Calculated properties

GGA-PBEsol predicts that In4SbAlN6 (P3m1, trigonal) has a density of 6.345 g/cm³, a mean distance to the nearest neighbour of 2.097 Å, a lattice constant a of 3.465 Å, a lattice constant c of 17.42 Å and a mean distance from the Sb site to its 4 nearest neighbours of 2.284 Å.

MACE-MPA-0 (machine-learned potential) gives Hg5MnSe2Te4 (Cm, monoclinic) (remark: without LO-TO splitting) a highest zone-center phonon frequency of 185 cm-1.

r2SCAN+rVV10 predicts that Sc5BN6 (R32, rhombohedral) has a volume of 12.4 Å³/atom.

GGA-PBEsol gives Zr3Ge3N8 (C2, monoclinic) (-0.5% isotropic strain within the (100) plane) a volume of 12.6 Å³/atom.

LAK gives Ga5SbAs6 (Pmm2, orthorhombic) (remark: doubtful: it includes the strain energy of another functional's geometry) a formation energy of -0.26 eV/atom.

r²SCAN gives WTaIrPt (Pmm2, orthorhombic) (under 4 GPa pressure) a density of states within about 0.2 eV of the Fermi level of 0.631 states/eV per atom and a mean Fermi velocity of 4.395 10⁵ m/s.

GGA-PBE predicts that SrSnO3 (Imma, orthorhombic) (-0.75% isotropic strain within the (001) plane) has a volume of 13.6 Å³/atom. In experiments on unstrained SrSnO3 (Pnma), the volume is 13.07 Å³/atom (diffraction).

r²SCAN predicts that cubic BaSnO3 (Pm-3m) (+2.4% biaxial strain in the (110) plane) has an energy relative to the unstrained cell of 15.27 meV/atom and a mean in-plane stress, positive in tension of 7.160 GPa.

GGA-PBEsol gives Ti3Al5 (Pmmm) (+3% biaxial strain in the (001) plane) a density of states within about 0.2 eV of the Fermi level of 0.614 states/eV per atom.

PW91 predicts that Li2NbAsO6 (R3, rhombohedral) has a mean electron effective mass of 1.16 m_e.

GGA-PBEsol gives Pr2O2S (P-3m1) a volume of 17.5 Å³/atom.

GGA-PBEsol gives TiSi3O8 (C2, monoclinic) (remark: doubtful) a lattice constant a of 7.308 Å and a lattice constant c of 7.344 Å.